With PET-OMat-S+D3(BJ) (machine-learned potential), we obtain for gray selenium (Se) (+1.6% biaxial strain in the (10-10) plane) a V/N of 25.6 Å³ per atom. In the lab, unstrained Se (P3121) shows a volume of 27.26 Å³/atom (diffraction).

Calculations on cesium rubidium chloride (CsRbCl2) (P-3m1) with PBEsol yield a static k value of 5.8.

Calculations on MgZn3O4 (Cm) with PET-OMAD-S (machine-learned potential) yield a V/N of 11.8 Å³ per atom.

Calculations on Ge1 O8 Si3 (C2/m) (+0.8% biaxial strain in the (001) plane) with PBEsol yield a unit-cell parameter a of 8.584 Å, a length of lattice vector b of 5.537 Å, a c of 4.237 Å, a mass per unit volume of 4.699 g/cm^3, a ⟨dNN⟩ of 1.794 Å and a minimum first-shell coordination distance d_min of Ge of 1.875 Å.

Calculations on InAl3O6 (R3) with GW (G0W0@PBEsol) yield a calculated smallest direct gap of 5.927 eV.

Calculations on tantalum niobium molybdenum sulfide (TaNbMo2S8) (Imm2) with GFN1-xTB (tight binding) yield a mean density of states in a window of roughly ±0.4 eV centred on EF of 0.419 states/eV per atom.

With LAK, we obtain for Ge2 Si3 (C2/m) a hole effective mass (harmonic mean over directions) of 0.190 mₑ.

With PBEsol, we obtain for magnesium cadmium cobalt oxide (MgCdCoO3) (P3m1) a V/N of 12.9 Å³ per atom.

With SCAN, we obtain for C2 Mo1 Si1 (P3m1) (+3% uniaxial strain along [0001]) a mean density of states in a window of roughly ±0.2 eV centred on EF of 0.275 states/eV per atom and an avg. Fermi velocity vF of 3.910 10⁵ m/s.

Calculations on vanadium molybdenum oxide (V3MoO6) (R3) (+1.2% uniaxial strain along [0001]) with PBE (remark: doubtful) yield a unit-cell parameter a of 4.829 Å, a c of 15.03 Å, a mass per unit volume of 5.660 g/cm^3, a ⟨dNN⟩ of 1.977 Å, a minimum first-shell coordination distance d_min of Mo of 2.060 Å and a largest Mo–ligand distance in the first coordination shell of 2.114 Å.

With PBEsol, we obtain for titanium nickel silicide (TiNiSi2) (P4/mmm) (+3% biaxial strain in the (001) plane, other dimensions held) a lowest zone-centre optic mode frequency (negative when imaginary) of 59.78 cm⁻¹.

With PW91, we obtain for Ni6TaGeSi (P-6) a mean density of states in a window of roughly ±0.2 eV centred on EF of 0.471 states/eV per atom.